Simulation summary

Al3AsSb2 (space group P-4m2) by PET-OMAD-S (machine-learned potential) -> G_Hill 30.14 GPa, VRH Young's modulus 76.47 GPa, elastic stiffness c11 100.5 GPa, elastic stiffness c12 23.33 GPa, elastic stiffness c13 41.76 GPa, elastic stiffness c33 81.07 GPa
AgBSe2 (space group I-42d) by SevenNet-l3i5 (machine-learned potential) (remark: doubtful: the cell is unstable against strain in DFT) -> G_Hill 19.30 GPa, VRH Young's modulus 52.62 GPa, elastic stiffness c11 97.61 GPa, elastic stiffness c12 60.32 GPa, elastic stiffness c13 51.49 GPa, elastic stiffness c33 69.98 GPa
Ba2CuAg (space group R3m) by PET-OMat-S (machine-learned potential) -> G_Hill 6.75 GPa, VRH Young's modulus 16.50 GPa, elastic stiffness c11 38.86 GPa, elastic stiffness c12 15.33 GPa, elastic stiffness c13 2.04 GPa, elastic stiffness c33 6.89 GPa
ScCu2YO4 (space group P-3m1) by PET-OMat-S (machine-learned potential) -> G_Hill 51.20 GPa, VRH Young's modulus 135.1 GPa, elastic stiffness c11 191.6 GPa, elastic stiffness c12 57.87 GPa, elastic stiffness c13 86.94 GPa, elastic stiffness c33 315.8 GPa
Pb3SrO4 (space group Pm-3m) by LDA -> G_Hill 51.20 GPa, VRH Young's modulus 133.5 GPa, elastic stiffness c11 219.7 GPa, elastic stiffness c12 60.16 GPa, elastic stiffness c44 37.76 GPa, ν_H 0.304
CaSn3Te4 (space group Pm-3m) by SG4 -> G_Hill 25.45 GPa, VRH Young's modulus 64.96 GPa, highest Γ-point phonon frequency of the simulation cell 178.0 cm^-1, ν_H 0.276, longitudinal sound velocity v_l (polycrystalline) 3.670 km s⁻¹, speed of sound (shear waves, polycrystal) 2.042 km s⁻¹
Mo3SiGe5 (space group C2) by MACE-MPA-0 (machine-learned potential) -> G_Hill 111.1 GPa, VRH Young's modulus 277.9 GPa, highest Γ-point phonon frequency of the simulation cell 305.5 cm^-1, mixing enthalpy with respect to P6222 MoSi2 and P6222 MoGe2 18.68 meV per atom, ν_H 0.251, longitudinal sound velocity v_l (polycrystalline) 6.344 km s⁻¹
In2CrN3 (space group C2/m) by PBEsol -> G_Hill 109.7 GPa, VRH Young's modulus 277.6 GPa, highest Γ-point phonon frequency of the simulation cell 618.8 cm^-1, maximum atom-resolved spin moment 2.644 μ_B, ν_H 0.266, longitudinal sound velocity v_l (polycrystalline) 6.611 km s⁻¹
rutile SnO2 (space group P42/mnm) by r²SCAN -> G_Hill 98.08 GPa, VRH Young's modulus 254.2 GPa, elastic stiffness c11 255.2 GPa, elastic stiffness c12 175.9 GPa, elastic stiffness c13 151.0 GPa, elastic stiffness c33 437.0 GPa; vs experiment: shear modulus = 101.7 GPa, Young's modulus = 263 GPa (298 K), C11 = 261.7 GPa (single crystal), C12 = 177.2 GPa (cassiterite (rutile structure), 298 K), C13 = 155.5 GPa (single crystal), C33 = 449.6 GPa (single crystal)
LiTlS (space group P3m1) by PET-OMat-S (machine-learned potential) -> G_Hill 5.31 GPa, VRH Young's modulus 14.27 GPa, elastic stiffness c11 39.88 GPa, elastic stiffness c12 16.21 GPa, elastic stiffness c13 2.40 GPa, elastic stiffness c33 24.26 GPa
Ba6MgZnO8 (space group R32) by PBEsol -> G_Hill 33.25 GPa, VRH Young's modulus 87.29 GPa, highest Γ-point phonon frequency of the simulation cell 635.3 cm^-1, mixing enthalpy with respect to R-3c Ba3ZnO4 and R-3c Ba3MgO4 0.087 meV per atom, ν_H 0.313, longitudinal sound velocity v_l (polycrystalline) 4.531 km s⁻¹
CsPN2 (space group Fd-3m) by PET-OMat-S (machine-learned potential) -> G_Hill 115.5 GPa, VRH Young's modulus 281.6 GPa, elastic stiffness c11 263.1 GPa, elastic stiffness c12 118.6 GPa, elastic stiffness c44 158.3 GPa, ν_H 0.219
CdHgZn2Te4 (space group P3m1) by PET-OMAD-S+D3(BJ) (machine-learned potential) -> G_Hill 15.73 GPa, VRH Young's modulus 42.60 GPa, elastic stiffness c11 67.19 GPa, elastic stiffness c12 39.44 GPa, elastic stiffness c13 34.02 GPa, elastic stiffness c33 89.79 GPa
LaRh2Pd4 (space group I4/mmm) by MACE-MPA-0 (machine-learned potential) -> G_Hill 39.69 GPa, VRH Young's modulus 107.2 GPa, elastic stiffness c11 150.0 GPa, elastic stiffness c12 114.9 GPa, elastic stiffness c13 81.06 GPa, elastic stiffness c33 228.9 GPa
Sn3Ge6Si (space group R3m) by PET-OMat-S (machine-learned potential) -> G_Hill 31.55 GPa, VRH Young's modulus 78.22 GPa, elastic stiffness c11 95.98 GPa, elastic stiffness c12 29.49 GPa, elastic stiffness c13 23.40 GPa, elastic stiffness c33 106.3 GPa
Sc4Zn3Mg (space group R-3m) by PET-MAD-S 1.6 (machine-learned potential) -> G_Hill 40.33 GPa, VRH Young's modulus 100.5 GPa, elastic stiffness c11 128.6 GPa, elastic stiffness c12 42.63 GPa, elastic stiffness c13 27.96 GPa, elastic stiffness c33 140.1 GPa